Calculated properties

- osmium(IV) oxide (P42/mnm, tetragonal), (100) facet, 8.9 Å thin film: r2SCAN+rVV10 DOS within ~0.2 eV of EF 0.422 states/eV per atom
- CoCu, (11-20)-oriented slab, thickness: approx. 7 Å: PBEsol DOS within ~0.2 eV of EF 1.143 states/eV per atom, DOS spin polarization near EF -70.01 %, maximum atom-resolved spin moment 1.846 μB
- B2 CoFe, (110) facet, 12.1 Å thin film: LDA DOS within ~0.2 eV of EF 0.768 states/eV per atom, DOS spin polarization near EF -59.67 %, maximum atom-resolved spin moment 2.808 μB
- AgPAsI (Pmm2), (110) surface, 8.2 Å film: r2SCAN (remark: doubtful) DOS within ~0.2 eV of EF 0.151 states/eV per atom
- MnP-type platinum monogermanide, (001) facet, 9.1 Å thin film: PBEsol DOS within ~0.2 eV of EF 0.438 states/eV per atom
- LiAg2Cd, (110)-oriented slab, about 9 Å thick, with lead in place of the outermost cadmium: PBEsol (remark: doubtful) DOS within ~0.2 eV of EF 0.384 states/eV per atom
- B2 ruthenium monosilicide: PBEsol (remark: doubtful) DOS within ~0.2 eV of EF 0.129 states/eV per atom
- titanium monoarsenide (P63/mmc, hexagonal): r2SCAN+rVV10 DOS within ~0.2 eV of EF 0.465 states/eV per atom
- beta-FeB (Pnma): revPBE DOS within ~0.2 eV of EF 0.767 states/eV per atom, DOS spin polarization near EF -73.16 %, maximum atom-resolved spin moment 1.230 μB; vs lab value: ordered moment = 1.1 μB (for Fe, 4 K, magnetisation)
- zinc tin antimonide (P-4m2, tetragonal): PBEsol DOS within ~0.2 eV of EF 0.301 states/eV per atom, average vF 6.152 10⁵ m/s
- MnP-type platinum monosilicide, (100) facet, 11.2 Å thin film: r2SCAN DOS within ~0.2 eV of EF 0.237 states/eV per atom
- MnNi4 (I4/mmm, tetragonal): PBEsol (remark: doubtful) DOS within ~0.2 eV of EF 1.776 states/eV per atom
- TiTaAl6 (C2/m), (010) surface, 5.7 Å film: PBE DOS within ~0.2 eV of EF 0.718 states/eV per atom
- TiVC2 (P4/mmm, tetragonal), (110) facet, 4.2 Å thin film: PBE DOS within ~0.2 eV of EF 0.432 states/eV per atom
- In3N2As (Imm2, orthorhombic): LDA DOS within ~0.2 eV of EF 0.094 states/eV per atom
- α-zirconium, (11-20) facet, 4.8 Å thin film: PBEsol DOS within ~0.2 eV of EF 1.747 states/eV per atom
- ScVAl2 (Pmmm): PBEsol DOS within ~0.2 eV of EF 0.829 states/eV per atom, average vF 2.757 10⁵ m/s
- YAuPb, (110)-oriented slab, thickness: approx. 10 Å: optB86b-vdW DOS within ~0.2 eV of EF 0.511 states/eV per atom
- ThPt2Si2 (P4/nmm, tetragonal), (100) facet, 4.3 Å thin film: r2SCAN+SOC DOS within ~0.2 eV of EF 0.713 states/eV per atom
- NiSi2 (Fm-3m), (111) surface, 12.5 Å film: LDA DOS within ~0.2 eV of EF 0.319 states/eV per atom
- tantalum(III) nitride (P-62m, hexagonal), (10-10) facet, 7.5 Å thin film: PBEsol DOS within ~0.2 eV of EF 0.375 states/eV per atom
- FeRu (P4/mmm): PBE (remark: doubtful) DOS within ~0.2 eV of EF 1.339 states/eV per atom, average vF 4.474 10⁵ m/s
- PdNiGe (P4/nmm, tetragonal), (100) facet, 5.4 Å thin film: PBEsol DOS within ~0.2 eV of EF 0.509 states/eV per atom
- TiW2 (P-3m1, trigonal), (11-20) facet, 11.1 Å thin film: PBE DOS within ~0.2 eV of EF 1.038 states/eV per atom